Calculated properties

compound, symmetry, system, theory, remark, result, measured
AgCuHgSiS4, Pc, -, r2SCAN meta-GGA, -, volume per atom 21 A^3/atom, -
α-As2Te3, C2/m, -, r2SCAN+rVV10, -, volume per atom 29 A^3/atom, volume 28.25 Å³/atom (diffraction)
silver chromium fluoride Ag5Cr2F12, C2/m, -, r2SCAN meta-GGA, -, G-modulus 12 GPa; Young's modulus of elasticity 34 GPa, -
chalcopyrite copper gallium sulfide, -, -, r2SCAN meta-GGA, -, crystallographic density D_x 4.41 g cm⁻³; formation energy with respect to competing phases -68 meV/atom; E_coh 3.87 eV atom⁻¹, "density 4.35 g/cm³ (gallite, calculated from X-ray cell)"
InZr2Te4, P2/m, (001) surface, r2SCAN meta-GGA, -, E_vac − E_F 3.9 eV, -
cesium gadolinium zinc oxide CsGdZnO3, Cmcm, -, r2SCAN meta-GGA, -, bulk modulus B 54 GPa, -
Magnéli phase tetravanadium heptoxide, -, -, "r2SCAN+U with independent particles and r2SCAN+U's gap, where absorption reaches 1 per μm", "by direct transitions alone, 0.21 eV above the indirect gap", photon energy at α = 1 × 10⁴ cm⁻¹ 0.49 eV, -
tantalum molybdenum oxide Ta12MoO33, C2, -, HSE06 hybrid DFT, -, magnetic moment per atom 0.0 μB/atom, -
intermetallic LiTm2Rh3, P-3m1, -, "r2SCAN, from the optical spectrum", -, conduction-electron plasma energy 4.14 eV, -
BiSb3Te6, R3m, "temperature: 300, bands: hse06", "Boltzmann transport at a constant relaxation time (r2SCAN's bands fitted to HSE06's, with spin-orbit coupling)", -, thermopower of the undoped material at 300 K 194 μV/K, -
FeSi-type osmium monosilicide, -, -, r2SCAN meta-GGA, -, enthalpy of formation -0.4 eV atom⁻¹, "formation enthalpy -65.2 kJ/mol, or -0.338 eV/atom (298 K)"
Pr2C2Te, C2/c, -, r2SCAN meta-GGA, "without scattering by electrons; metallic, and in good metals electrons carry most of the heat; the lattice part leaves out scattering by electrons, so may be too high", "κ_L along a at 300 K (BTE, r2SCAN) 3.43 W m⁻¹ K⁻¹; κ_ph(300 K) parallel to b from the Peierls–Boltzmann equation at the r²SCAN level 2.02 W m⁻¹ K⁻¹; κ_L,c(300 K) from DFT (r2SCAN) + phonon BTE 2.30 W m⁻¹ K⁻¹; r2SCAN-BTE orientationally averaged lattice thermal conductivity at 300 K in the isotopically pure limit 2.63 W m⁻¹ K⁻¹; LTC in the direction of easiest heat flow at 300 K from the phonon Boltzmann equation at the r2SCAN level 3.47 W m⁻¹ K⁻¹", -
SrSc2O4 (strontium scandate), Cmcm, -, r2SCAN meta-GGA, -, crystallographic density D_x 4.56 g cm⁻³; formation energy with respect to competing phases 32 meV/atom; E_coh 6.65 eV atom⁻¹, SrSc2O4 (Pnma): density 4.59 g/cm³
Cu2SiSe3, Cc, (010)-oriented surface, r2SCAN meta-GGA, -, surface formation energy 0.4 J m⁻², -
barium manganese oxide BaMn2O4, Pbcn, -, r2SCAN meta-GGA, -, maximum on-site magnetic moment 3.11 μB; magnetic polarization J 0.00 T; E(lowest non-FM order) − E(FM) -119 meV per magnetic atom, -
Ag3GeTe4, Pm-3m, -, "Meep, on r2SCAN+rVV10", -, polarization extinction ratio (PER) of the wire grid at 248 nm 20.2 dB; optical transmission through the wire-grid polarizer (WGP) at 248 nm 45 %, -
europium tin iodide EuSnI4, P2/m, -, r2SCAN meta-GGA, -, G-modulus 5 GPa; Young's modulus of elasticity 12 GPa, -
zinc-blende magnesium selenide, F-43m, -, r2SCAN meta-GGA, -, crystallographic density D_x 3.27 g cm⁻³; formation energy with respect to competing phases 5 meV/atom; E_coh 3.59 eV atom⁻¹, "MgSe (phase not stated): density 4.21 g/cm³, cohesive energy 662 kJ/mol (heats of formation)"
ordered Mg0.5Hg0.5O, R-3m, temperature: 300, "Boltzmann equation in PET-MAD, on a structure that the potential relaxed and DFT didn't", -, "coherence (tunnelling) conductivity normalised to total κ_L at 300 K (BTE, MLIP force constants) 0.85 %; τ_4ph⁻¹/τ_tot⁻¹ for heat-carrying phonons at T = 300 K (machine-learned potential, Boltzmann equation) 4.5 %; Λ at κ_cum/κ_L = 0.5 (MLP-based phonon BTE, 300 K) 41.0 nm; lattice thermal conductivity κ_a at 300 K (Boltzmann transport, ML potential) 19.01 W m⁻¹ K⁻¹; κ_ph,b (300 K, MLIP + BTE) 19.01 W m⁻¹ K⁻¹; lattice thermal conductivity along [001] at 300 K obtained by solving the BTE with MLIP force constants 29.43 W m⁻¹ K⁻¹", -
terbium vanadium oxide TbVO3, Pnma, -, r2SCAN+U, -, G-modulus 95 GPa; Young's modulus of elasticity 246 GPa, -
InGeTe3, R-3, temperature: 300, Boltzmann equation in r2SCAN+rVV10, -, "κ_lat along the lowest-conductivity axis (T = 300 K, r2SCAN+rVV10) 0.71 W m⁻¹ K⁻¹; anisotropy factor κ_lat(max)/κ_lat(min) at T = 300 K from the BTE with the r2SCAN meta-GGA 3.21; mode-averaged phonon linewidth normalized by frequency at 300 K in r2SCAN with van der Waals corrections 2.6 %; proportion of κ_L due to wave-like phonon tunnelling at 300 K (Boltzmann equation, r2SCAN) 5.75 %", -
GdTeCl, Pmmn, -, HSE06 hybrid DFT, -, computed band gap E_g 2.1 eV, -
LaRu2Si2, I4/mmm, -, DFT (PBEsol), -, volume per atom 17 A^3/atom, -
Cu2MgSiSe4, Pmn21, -, r2SCAN+rVV10, -, LTC in the direction of easiest heat flow at 300 K from the phonon Boltzmann equation at the r2SCAN level 3.75 W m⁻¹ K⁻¹, -